{"compound": "MoWS2Se2", "space_group": "P-6m2, #187", "system": "+1.5% biaxial strain in the (0001) plane", "method": "PBE+D3(BJ)", "calculated band-gap energy [eV]": 0.62, "experimental value": "MoWS2Se2 (alloy, P63/mmc): optical gap = 1.74 eV (nanostructure, UV-Vis absorbance)"}
{"compound": "Bi2WO6", "space_group": "Aea2, #41", "system": "-0.8% uniaxial strain along [001]", "method": "DFT (PBEsol)", "calculated band-gap energy [eV]": 1.90}
{"compound": "C14 ZrMn2", "space_group": "P63/mmc", "method": "DFT (PBE)", "electronic DOS in a window of about ±0.4 eV centered on the Fermi energy [states/eV per atom]": 1.190, "spin polarisation near the Fermi level [%]": 14.34, "largest on-site spin moment [Bohr magnetons]": 1.409}
{"compound": "Sr2TiNbO6", "space_group": "P4/mmm, #123", "method": "PW91", "remark": "doubtful: the k-mesh, or the interpolation on it, may be too coarse", "electronic DOS in a window of about ±0.2 eV centered on the Fermi energy [states/eV per atom]": 0.192}
{"compound": "In2Ga2AlSb5", "space_group": "R3m, #160", "system": "+0.75% biaxial strain in the (0001) plane", "method": "DFT (PBE)", "total energy per atom referenced to zero strain [meV/atom]": 1.002, "avg. in-plane stress (+ = tension) [GPa]": 0.653}
{"compound": "Ba2SrTi3O9", "space_group": "Pm, #6", "system": "+1.2% biaxial strain in the (001) plane", "method": "DFT (r2SCAN)", "total energy per atom referenced to zero strain [meV/atom]": 1.924, "avg. in-plane stress (+ = tension) [GPa]": 2.210}
{"compound": "Hf4N3", "space_group": "I4/mmm, #139", "system": "+1.5% uniaxial strain along [001]", "method": "DFT (PBEsol)", "electronic DOS in a window of about ±0.2 eV centered on the Fermi energy [states/eV per atom]": 0.418, "total energy per atom referenced to zero strain [meV/atom]": 2.990, "σ (uniaxial, tension positive) [GPa]": 5.231}
{"compound": "tetragonal Ta5Si3", "method": "r2SCAN+rVV10", "electronic DOS in a window of about ±0.4 eV centered on the Fermi energy [states/eV per atom]": 0.346}
{"compound": "KScPb2Se6", "space_group": "Amm2", "method": "DFT (PBEsol)", "formation energy per atom [eV/atom]": -0.65}
{"compound": "ordered Zr0.5Ti0.5S3", "system": "ultrathin sheet, +1.5% biaxial strain in its plane", "method": "LAK", "remark": "doubtful", "ionization potential (IP) [eV]": 6.23}
{"compound": "ZnIn2Se4", "space_group": "Ama2, #40", "method": "PET-OMAD-S+D3(BJ) (machine-learned potential)", "average volume per atom [Å³/atom]": 25.2, "experimental value": "ZnIn2Se4 (I-4): volume = 26.60 Å³/atom (diffraction)"}
{"compound": "ordered InSb0.75As0.25", "space_group": "P-43m, #215", "method": "RPBE", "polycrystalline shear modulus in the Voigt-Reuss-Hill approximation [GPa]": 19.26, "E_VRH [GPa]": 49.07, "elastic modulus C11 [GPa]": 54.14, "elastic modulus C12 [GPa]": 27.15, "elastic modulus C44 [GPa]": 24.44, "VRH Poisson's ratio": 0.274}
{"compound": "Be2BiI", "space_group": "P3m1, #156", "method": "DFT-LDA", "calculated band-gap energy [eV]": 0.29}
{"compound": "BaCaTi2O6", "space_group": "P4/mmm, #123", "system": "+1.8% shear strain between [110] and [001]", "method": "DFT (PBE)", "total energy per atom referenced to zero strain [meV/atom]": 0.464, "τ [GPa]": 1.342}
{"compound": "BiSb3SeTe5", "space_group": "R3m, #160", "system": "+2% biaxial strain in the (0001) plane, other dimensions held", "method": "PBE+D3(BJ)", "average nearest-neighbor distance ⟨d_NN⟩ [Å]": 3.051, "minimum first-shell coordination distance d_min of Te [Å]": 3.023, "maximum first-shell bond length around tellurium [Å]": 3.253}
{"compound": "HfNb4C2N3", "space_group": "R-3m, #166", "method": "DFT (r2SCAN)", "electronic DOS in a window of about ±0.2 eV centered on the Fermi energy [states/eV per atom]": 0.390}
{"compound": "L11 NiCu", "method": "DFT (PBE)", "average Fermi velocity [10⁵ m/s]": 3.534}
{"compound": "Cd3Sc2SiO8", "space_group": "Cm", "method": "SevenNet-0 (machine-learned potential)", "remark": "without LO-TO splitting", "maximum zone-center phonon frequency (no LO-TO splitting) [cm^-1]": 705}
{"compound": "Cs2BrI", "space_group": "P4/mmm", "method": "MACE-MPA-0 (machine-learned potential)", "remark": "without LO-TO splitting", "maximum zone-center phonon frequency (no LO-TO splitting) [cm^-1]": 83}
{"compound": "TlAlP2", "space_group": "R3m, #160", "method": "MACE-MPA-0 (machine-learned potential)", "formation energy per atom [eV/atom]": -0.17}
{"compound": "Ru2Nb3N5", "space_group": "R-3m", "system": "at 12 GPa", "method": "DFT (PBE)", "lattice parameter a [Å]": 3.182, "lattice parameter c [Å]": 34.24, "volumetric mass density [g cm⁻³]": 9.139, "average nearest-neighbor distance ⟨d_NN⟩ [Å]": 2.133, "minimum first-shell coordination distance d_min of N [Å]": 2.078, "maximum first-shell bond length around nitrogen [Å]": 2.227}
{"compound": "ZnSiS3", "space_group": "Cc, #9", "method": "PBE0@PBE", "calculated minimum direct band gap [eV]": 4.311}
{"compound": "Pb3HfTi2O9", "space_group": "P4mm", "method": "DFT (PBEsol)", "average volume per atom [Å³/atom]": 12.9}
{"compound": "ZnSn2GeO4", "space_group": "Cm", "system": "+2.4% biaxial strain in the (100) plane", "method": "HSE06@PBE", "calculated band-gap energy [eV]": 2.07}